According to SevenNet-l3i5+D3(BJ) (machine-learned potential), SrSnO<sub>3</sub> (No. 12) has an atomic volume of 15.2 A^3/atom. Experimentally, SrSnO3 (Pnma) has a volume of 13.07 Å³/atom (diffraction). At the DFT-LDA level, CaAgBi (No. 186) shows an atomic volume of 24.7 A^3/atom. According to HSE06 hybrid DFT, TiAlCu2 (P4/nmm) has an atomic volume of 13.8 A^3/atom. When TiAlCu2 (Fm-3m) is measured, the volume is 13.66 Å³/atom (diffraction). At the Stillinger-Weber (force field) level, ordered Hg<sub>0.25</sub>Zn<sub>0.75</sub>Te (No. 25) shows an atomic volume of 29.6 A^3/atom. At the DFT-LDA level, Hg<sub>2</sub>GeSiBi<sub>4</sub> (No. 82) shows an atomic volume of 32.8 A^3/atom. At the r2SCAN meta-GGA level, CaTa<sub>2</sub>O<sub>6</sub> (No. 12) shows an atomic volume of 13.8 A^3/atom. Experiment gives CaTa2O6 (Pnma) a volume of 12.41 Å³/atom (diffraction). At the PET-MAD-S 1.6 (machine-learned potential) level, ZrNbGa4 (F-43m) shows an atomic volume of 16.0 A^3/atom. At the DFT (PBEsol) level, Lu2TeSeH2 (P-6m2) (2 + 2 superlattice) shows an atomic volume of 16.2 A^3/atom.